Q: What does PET-MAD-S 1.6+D3(BJ) (machine-learned potential) give for RbClF2 [C2/m]?
A: The cell volume per atom is 23 Å^3/atom.

Q: What does AM05 give for Cd3STe2 [Imm2] ((001)-plane biaxial strain: -2%)?
A: The cell volume per atom is 30 Å^3/atom.

Q: What does rev-vdW-DF2 give for SbH [Aem2]?
A: The cell volume per atom is 21 Å^3/atom.

Q: What does PBEsol give for GeSi7 [Cm]?
A: The cell volume per atom is 20 Å^3/atom.

Task: estimate the LDA result for Rh2LiSi2 [P4/mbm].
Answer: cell volume per atom 13 Å^3/atom

Task: estimate the vdW-DF-C09 result for CuAlS2 [P63/mmc].
Answer: cell volume per atom 19 Å^3/atom
Experiment gives CuAlS2 (I-42d) a volume of 18.38 Å³/atom (diffraction).

Q: What does SG4 give for Hf2NbInC [P4/mmm]?
A: The cell volume per atom is 17 Å^3/atom.

Task: estimate the vdW-DF3-opt2 result for V2W [C2/m].
Answer: cell volume per atom 14 Å^3/atom

Q: What does r²SCAN+D3(BJ) give for Ba2GeSiN4 [I-4]?
A: The cell volume per atom is 15 Å^3/atom.

Q: What does LAK give for AlBN2 [R3m]?
A: The cell volume per atom is 8 Å^3/atom.

Q: What does r²SCAN+SOC give for GaAl2BSb4 [Pm]?
A: The cell volume per atom is 26 Å^3/atom.

Task: estimate the r²SCAN result for Ta6NiPt3 [Amm2].
Answer: cell volume per atom 17 Å^3/atom

Q: What does HSE06 give for YCoGe [P4/nmm]?
A: The cell volume per atom is 18 Å^3/atom.

Q: What does r²SCAN+D4 give for Se2S [C2]?
A: The cell volume per atom is 27 Å^3/atom.

Task: estimate the r²SCAN+rVV10 result for Mo4S3SeTe4 [P3m1].
Answer: cell volume per atom 22 Å^3/atom

Q: What does optB88-vdW give for BaCuP [P63/mmc]?
A: The cell volume per atom is 24 Å^3/atom.

Task: estimate the WC result for MgO [Fm-3m] (+1.5% uniaxial strain parallel to [111]).
Answer: cell volume per atom 9 Å^3/atom
Experimentally, unstrained MgO (Fm-3m) has a volume of 9.34 Å³/atom (300 K, diffraction).

Task: estimate the rVV10 result for Zr2S3Te [P3m1] ((0001)-plane biaxial strain: -0.5%).
Answer: cell volume per atom 25 Å^3/atom

Task: estimate the r²SCAN result for Sr2InSi [C2].
Answer: cell volume per atom 32 Å^3/atom

Task: estimate the r²SCAN result for CaMg2Se3 [Immm].
Answer: cell volume per atom 22 Å^3/atom

Task: estimate the EAM (force field) result for Ti3Mo3PdAl [R3].
Answer: cell volume per atom 17 Å^3/atom

Q: What does MACE-MPA-0 (machine-learned potential) give for NaScTi2O6 [R3]?
A: The cell volume per atom is 11 Å^3/atom.

Task: estimate the PBEsol result for HgIn4Sb4S [R3m].
Answer: cell volume per atom 33 Å^3/atom

Q: What does GFN1-xTB (tight binding) give for Ti7NbC4 [R3m]?
A: The cell volume per atom is 12 Å^3/atom.

Q: What does r²SCAN give for BeHF [I212121]?
A: The cell volume per atom is 10 Å^3/atom.

Task: estimate the BEEF-vdW result for Ba2CdC3N6 [C2/m].
Answer: cell volume per atom 18 Å^3/atom

Task: estimate the HSE06 result for AuCuZn [P3m1].
Answer: cell volume per atom 15 Å^3/atom

Q: What does PBEsol give for AgInTeSe [I212121]?
A: The cell volume per atom is 30 Å^3/atom.

Task: estimate the BEEF-vdW result for SrMgTiPt2 [I-4m2].
Answer: cell volume per atom 22 Å^3/atom

Q: What does PBEsol give for Sc2InGaN4 [Amm2]?
A: The cell volume per atom is 14 Å^3/atom.

Q: What does r²SCAN give for LiYSTe [P3m1]?
A: The cell volume per atom is 27 Å^3/atom.

Task: estimate the rVV10 result for Tl2O2FI [Pmm2].
Answer: cell volume per atom 21 Å^3/atom